Calculated properties

Calculations on ordered Ba₀.₅Sr₀.₅Br₂ in Pmc2₁ (element: Sr) with r²SCAN+rVV10, harmonic yield a 1D u_rms(Sr) at 298 K (r2SCAN) of 0.148 Å.

Calculations on rock-salt NaCl in Fm3̄m with r2SCAN meta-GGA yield an optical permittivity ε_opt of 2.41, a lowest optic-mode frequency ω_opt,min of 171 cm-1, a maximum zone-center phonon frequency with LO-TO splitting of 260 cm-1 and a ν(Na) for oscillation in unison with its own images of 160 cm-1. Experiment gives it an electronic permittivity of 2.25 (cubic).

With r²SCAN+rVV10, we obtain for Li2CdZnSb2 in P-4m2 an E_f of -0.40 eV per atom.

Calculations on CsAgBr₂ in Cmcm with r²SCAN, of the electrons alone yield a refraction index of 1.840 and an optical anisotropy Δn of 0.031.

Calculations on LiMnS₂ in P4/mmm with r2SCAN meta-GGA yield a net magnetization of 1.00 Bohr magnetons per atom.

Calculations on CaZn in Cmcm (species: O2) with r2SCAN meta-GGA yield an exothermicity of the O₂ uptake reaction of 12.78 eV per molecule and a first-step gravimetric O₂ capacity of 7.6 %.

With r2SCAN meta-GGA, we obtain for CuBe₂BTe₄ in I4̄ a net magnetization of 0.00 Bohr magnetons per atom.

Calculations on Tb4Sb3 in I-43d with PBEsol, quasi-harmonic to first order yield a DFT-PBEsol average linear TEC in the range 300–1000 K of 12.3 10⁻⁶/K, an average linear thermal expansion coefficient at 300 K (PBEsol) of 11.8 10⁻⁶/K, an average Grüneisen parameter at 300 K (PBEsol) of 1.65 and a PBEsol thermal pressure coefficient at 300 K of 2.55 MPa/K.

With HSE06 hybrid DFT, we obtain for theta-Al₂O₃ in C2/m an atomic volume of 9.3 Å³ per atom. As measured, Al2O3 (C2/m) has a volume of 9.37 Å³/atom (diffraction).

With r2SCAN meta-GGA, we obtain for BaHf₂S₄ in P2/m a minimum plasma frequency over polarization directions of 1.45 eV, a total solar absorptance of a smooth, flat surface of 60 %, a −ε′/ε″ (633 nm) of 0.00, a reflectance at 633 nm of 19 %, a luminous transmittance in daylight (10 nm film) of 78 % and a reflectance contrast between polarisations at 633 nm of 17 points.

With r2SCAN meta-GGA, we obtain for PdF₄ in Fdd2 a net magnetization of 0.00 Bohr magnetons per atom.

With r²SCAN, at 300 K with vibrations, we obtain for PrNi₂As₂ in I4/mmm a r2SCAN volume at 300 K including vibrational effects of 17.01 Å³ per atom.